First-principles data

Calculations on the (110) surface of aluminum antimonide AlSb (space group F-43m) (8.7 Å thick film) with hybrid DFT (HSE06) yield an ionization potential (IP) of 5.30 eV. When it is measured, the ionisation energy is 5.22 eV ((110) face). With rVV10, we obtain for a 2D sheet of CdI2-type HfS2 (1-layer-thick film) an ionization potential (IP) of 6.54 eV. With DFT-PBEsol, we obtain for the BC2N (110) surface (space group P2221) (12.8 Å thick film) an ionization potential (IP) of 5.55 eV. With PBE+D3(BJ), we obtain for a 2D sheet of ordered In0.5Ga0.5S (space group R3m) (4 layers thick) (remark: doubtful) an ionization potential (IP) of 6.28 eV. With PBE+D2, we obtain for the (10-10) surface of LiI (space group P63mc) (15.8 Å film) an ionization potential (IP) of 6.57 eV. In experiments on LiI (Fm-3m), the ionisation energy is 7.3 eV (photoemission threshold). With LAK, we obtain for a 2D sheet of Bi2Sb4Te9 an ionization potential (IP) of 5.11 eV. With MS2, we obtain for the beta-Si3N4 (0001) surface (7.3 Å thick film) an ionization potential (IP) of 5.88 eV. Calculations on a thin (110)-oriented layer of titanium tin sulfide TiSnS4 (~8 Å thick, indexed on the ordered crystal's axes, outermost S replaced by Se) with DFT (r2SCAN) yield an ionization potential (IP) of 6.29 eV. Calculations on the Cd3S2Se (010) surface (space group Imm2) (6.3 Å thick film) with DFT-PBEsol yield an ionization potential (IP) of 5.65 eV. With HSE03, we obtain for a 2D sheet of InGaSSe (space group R3m) (4 layers thick) an ionization potential (IP) of 5.92 eV. Calculations on a 2D sheet of TlGaSSe (space group P3m1) (2 layers thick) with PBEsol+D3 (remark: doubtful) yield an ionization potential (IP) of 4.72 eV. Calculations on the (110) surface of galena (PbS) (space group Fm-3m) (12.5 Å thick film) with HSE06@PBE yield an ionization potential (IP) of 4.90 eV. Experiment gives PbS (Fm-3m) an ionisation energy of 5 eV (photoemission threshold). Calculations on a sheet of 2H-WTe2 (space group P63/mmc) (3 layers) with DFT-PBE yield an ionization potential (IP) of 4.60 eV. Calculations on a (11-20) film of CdS (about 8 Å thick, with Se for the outermost S) with DFT (LDA) yield an ionization potential (IP) of 6.21 eV. With hybrid DFT (HSE06), we obtain for the (010) surface of silver copper sulfide AgCuS (space group Cmcm) (13.4 Å thick film) an ionization potential (IP) of 5.50 eV. With hybrid DFT (HSE06), we obtain for the (110) surface of NaHS (space group P21/m) (8.7 Å film) an ionization potential (IP) of 5.73 eV. With PBE+D3, we obtain for a sheet of 1T-SnSe2 (space group P-3m1) (3 layers) an ionization potential (IP) of 5.91 eV. Calculations on a 2D sheet of tungsten oxide WO2 (space group P63/mmc) (4 layers thick) with PBE0@PBE yield an ionization potential (IP) of 6.84 eV. With DFT-PBEsol, we obtain for a sheet of InSbS2Te (remark: doubtful) an ionization potential (IP) of 5.97 eV. Calculations on the (11-20) surface of cadmium mercury zinc sulfide CdHgZn2S4 (space group P3m1) (10.0 Å thick film) with PBE+D4 yield an ionization potential (IP) of 5.87 eV. With r2SCAN+D4, we obtain for the In2AlP2Sb (010) surface (space group Imm2) (4.3 Å thick film) an ionization potential (IP) of 4.67 eV. With PBEsol+D3(BJ), we obtain for the CuPt-ordered In0.5Ga0.5P (11-20) surface (6.1 Å thick film) an ionization potential (IP) of 5.36 eV. Calculations on the (100) surface of CaMnO3 (space group Pnma) (10.6 Å film) with DFT-PBEsol (remark: not the ground state) yield an ionization potential (IP) of 5.47 eV. Calculations on a 2D sheet of 4H-SnS2 (3 layers thick) with PBE+D3(BJ) (remark: doubtful) yield an ionization potential (IP) of 6.65 eV. In experiments on SnS2 (P-3m1), the ionisation energy is 6.54 eV. With r2SCAN+D3(BJ), we obtain for a 2D sheet of ordered InSe0.5S0.5 (space group R3m) (3 layers thick) (remark: doubtful) an ionization potential (IP) of 6.04 eV. Calculations on the ordered PbS0.5Se0.5 (110) surface (space group P4/mmm) (6.1 Å thick film) with HSE06@PBE yield an ionization potential (IP) of 4.81 eV. Calculations on a sheet of TaIrS4 (space group Pmn21) (1 layer) with PBE0@PBE yield an ionization potential (IP) of 6.65 eV. With PBE+D3, we obtain for the zinc blende HgS (110) surface (18.7 Å thick film) an ionization potential (IP) of 5.49 eV. In experiments on HgS (phase not stated), the ionisation energy is 5.9 eV (photoelectric threshold). Calculations on a 2D sheet of In4Ga2TeSe5 (space group Cm) (1-layer-thick film) with PBE+D3(BJ) yield an ionization potential (IP) of 5.49 eV. With HSE06@PBE, we obtain for the CsICl2 (10-10) surface (space group R-3m) (3.6 Å thick film) an ionization potential (IP) of 7.37 eV. Calculations on the phenacite-type Ge3N4 (0001) surface (4.7 Å thick film) with HSE06@PBE yield an ionization potential (IP) of 6.94 eV. Calculations on the (100) surface of scandium yttrium oxide ScYO3 (space group C2/m) (17.5 Å thick film) with DFT (LDA) yield an ionization potential (IP) of 6.13 eV.